Computed values

FeSbO4 (I41md), spins alternating (001) planes / DFT-r2SCAN / magnetization M: 0.00 μ_B/atom
VZrBaSrO<sub>6</sub> (F-43m, no. 216) / DFT (LDA) / magnetization M: 0.09 μ_B/atom
GdAgOTe (P4/nmm) / DFT-HSE06 / magnetization M: 1.75 μ_B/atom
intermetallic Fe<sub>3</sub>Co (Immm, no. 71), under biaxial strain of +3% in the (010) plane / DFT-r2SCAN / magnetization M: 2.52 μ_B/atom; vs experiment: unstrained Fe3Co (phase not stated): saturation moment per atom = 2.5 μB (approximate peak value of Fe-Co alloys near this composition)
intermetallic Zr<sub>6</sub>FeGa<sub>5</sub> (Immm, no. 71) / DFT-r2SCAN / magnetization M: 0.17 μ_B/atom
VPd4Au3 (Fmmm), -1% biaxial strain in the (001) plane / DFT-r2SCAN / magnetization M: 0.00 μ_B/atom
intermetallic TaCo<sub>2</sub> (Fd-3m, no. 227) / optB86b-vdW / magnetization M: 0.15 μ_B/atom
Fe6Si (R-3m) / DFT (LDA) / magnetization M: 1.65 μ_B/atom
lead ruthenium tantalum oxide Pb<sub>2</sub>RuTaO<sub>6</sub> (P4/mmm, no. 123) / HSEsol / magnetization M: 0.10 μ_B/atom
intermetallic NbWCo<sub>9</sub>Cu (R3m, no. 160) / DFT-HSE06 (remark: doubtful: the cell isn't fully relaxed) / magnetization M: 1.36 μ_B/atom
USSe (Pnma, no. 62), under uniaxial strain of +1% in the [100] direction / DFT-r2SCAN / magnetization M: 0.67 μ_B/atom; vs experiment: unstrained USSe (Pnma): saturation moment per atom = 0.3633 μB (2 K, SQUID magnetometry)
calcium manganese iridium germanide CaMnIrGe<sub>2</sub> (I-4m2, no. 119) / PBEsol+SOC / magnetization M: 0.51 μ_B/atom
intermetallic RaCr<sub>2</sub>Bi<sub>2</sub> (I4/mmm, no. 139), under biaxial strain of -1% in the (110) plane / DFT-HSE06 / magnetization M: 0.00 μ_B/atom
zinc copper oxide Zn<sub>3</sub>CuO<sub>4</sub> (P-43m, no. 215) / DFT-PBEsol / magnetization M: 0.12 μ_B/atom
Mn2Mo3Pt2Ni3 (P4/mmm), +1% biaxial strain in the (110) plane / BEEF-vdW / magnetization M: 0.78 μ_B/atom
intermetallic GdCu<sub>2</sub> (Imma, no. 74), under biaxial strain of -1.5% in the (001) plane / DFT-PBEsol / magnetization M: 2.39 μ_B/atom